First-principles data

CoAg (P-3m1); DFT (r2SCAN); unit-cell parameter a 2.701 angstrom; lattice constant c 18.10 angstrom
Li2In2STe3 (C2, #5), tin atom occupying an indium lattice site (Sn(In)), substituted fraction x = 1/8; DFT (r2SCAN); unit-cell parameter a 13.73 angstrom; b lattice parameter 6.381 angstrom; lattice constant c 6.225 angstrom; mean dopant-site bond length (CN = 4) 2.850 angstrom; atomic volume change ΔΩ/Ω0 0.597 %
RuAl2 (I4/mmm), Ti substituting for Al, 1 in 18; DFT (r2SCAN); unit-cell parameter a 3.120 angstrom; lattice constant c 8.533 angstrom; mean dopant-site bond length (CN = 14) 2.815 angstrom; atomic volume change ΔΩ/Ω0 0.906 %
MgNi2In (P4/mmm, #123); DFT (r2SCAN); unit-cell parameter a 4.253 angstrom; lattice constant c 3.176 angstrom
K2Ca2PAs (P4mm, #99); DFT (r2SCAN); unit-cell parameter a 5.057 angstrom; lattice constant c 7.578 angstrom
MgCd2SSe2 (P3m1, #156), tellurium atom occupying a selenium lattice site (Te(Se)) (next to 3 Cd and 3 Mg), substituted fraction x = 1/18; DFT (r2SCAN); unit-cell parameter a 3.928 angstrom; lattice constant c 9.638 angstrom; mean dopant-site bond length (CN = 6) 2.906 angstrom; atomic volume change ΔΩ/Ω0 0.982 %
V3Se4 (C2/m); DFT (PBEsol) (remark: not the ground state); unit-cell parameter a 13.06 angstrom; b lattice parameter 3.334 angstrom; lattice constant c 6.085 angstrom; mass per unit volume 6.518 g/cc; nearest-neighbor distance averaged over all atoms 2.456 angstrom; angle between the a and c axes of the conventional cell 115.6 degrees; vs measured: a = 13.247, b = 3.463, c = 6.204 Å (single crystal, single-crystal structure refinement, on the paper's own axes)
Sr2Ga3Al5 (C222), Zn substituting for Al (site 2 of 4), 1 in 15; DFT (r2SCAN); unit-cell parameter a 6.226 angstrom; b lattice parameter 6.228 angstrom; lattice constant c 11.03 angstrom; mean dopant-site bond length (CN = 4) 2.626 angstrom; atomic volume change ΔΩ/Ω0 -0.692 %
FeNi4 (R-3m, #166); DFT (r2SCAN); unit-cell parameter a 2.477 angstrom; lattice constant c 30.44 angstrom
CuAlTe2 (copper aluminum telluride) (I-42d, #122), manganese atom occupying an aluminum lattice site (Mn(Al)), substituted fraction x = 1/10; DFT (r2SCAN); unit-cell parameter a 6.048 angstrom; lattice constant c 12.00 angstrom; mean dopant-site bond length (CN = 4) 2.692 angstrom; atomic volume change ΔΩ/Ω0 0.177 %
Ca2AgCu4As3 (P-4m2, #115); DFT (r2SCAN); unit-cell parameter a 4.116 angstrom; lattice constant c 10.41 angstrom
ScIr2As2 (Fmmm, #69); DFT (r2SCAN); unit-cell parameter a 5.678 angstrom; b lattice parameter 5.677 angstrom; lattice constant c 10.65 angstrom; mass per unit volume 11.20 g/cc; nearest-neighbor distance averaged over all atoms 2.588 angstrom; average distance between Ir and its 4 nearest neighbours 2.461 angstrom